First-principles data

HISS+SOC gives HfAl2Si in I4/mmm a calculated Eg of 0.0 eV.

HSEsol predicts that ReFeB2 in Amm2 has a calculated Eg of 0.0 eV.

HSE06+D3(BJ) gives Nb3WS8 in C2/m a calculated Eg of 0.0 eV.

As measured, GaAl2N3 (alloy, P63mc) has a band gap of 4.87 eV (film, optical transmittance and reflectance). DFT-r2SCAN predicts that GaAl2N3 in P3m1 (+2% (0001) biaxial strain, out-of-plane dimension fixed) has a calculated Eg of 3.3 eV.

DFT-PBEsol gives CaCo2SiGe in Fmm2 a calculated Eg of 0.0 eV.

N12 predicts that AuBiS2 in R-3m (ε_biax = +1.5% in the (0001) plane) has a calculated Eg of 0.7 eV.

evGW0@r²SCAN gives Sr3SiO5 in P-43m a calculated Eg of 5.1 eV.

HSEsol predicts that Ag2ZnSnTe4 in I-4 has a calculated Eg of 0.9 eV.

vdW-DF3-opt2 gives CaTiPt2Sn in I-4m2 a calculated Eg of 0.0 eV.

DFT-HSE06 gives Pb3Hg2Se3Te2 in Cm (lattice parameters set to Cd3Hg2Se3Te2 values) a calculated Eg of 1.3 eV.

DFT-HSE06 predicts that K2CdGeS4 in I-4 has a calculated Eg of 3.4 eV.

When unstrained BP (F-43m) is measured, the band gap is 2.0 eV (300 K). GW (G0W0@r²SCAN) gives wurtzite BP (under uniaxial strain of -3.6% in the [0001] direction) a calculated Eg of 1.7 eV.

DFT-HSE06 predicts that ScInAl2N4 in Cm has a calculated Eg of 3.4 eV.

M06 predicts that In2AlP2As in P3m1 has a calculated Eg of 2.1 eV.

LDA (VWN) predicts that Al2TeSe4 in I4/m (at 1.5 GPa) has a calculated Eg of 1.3 eV.

vdW-DF-cx gives CaCdSe2 in P4/mmm (lattice parameters set to CaMgSe2 values) a calculated Eg of 0.0 eV.

HISS predicts that HfZr3Cu2 in P4mm (lattice parameters set to HfZr3Au2 values) has a calculated Eg of 0.0 eV.

DD-PBE0 predicts that Mg4Sn3GeN8 in P1 has a calculated Eg of 2.9 eV.

PBEsol+DMFT predicts that TiVInC in P-6m2 has a calculated Eg of 0.0 eV.

DFT-HSE06 predicts that MgCd2SeSTe in Cm has a calculated Eg of 2.0 eV.

DFT (LDA) predicts that Sc2ZnGeN4 in I-4 has a calculated Eg of 2.6 eV.

HSE12s predicts that InB4N4P in R3m has a calculated Eg of 0.0 eV.

DFT-r2SCAN predicts that BaSrCl4 in P4/nmm (superlattice period 2 + 2) has a calculated Eg of 5.9 eV.

rVV10 predicts that F in C2/m (at 4.5 GPa) has a calculated Eg of 1.6 eV.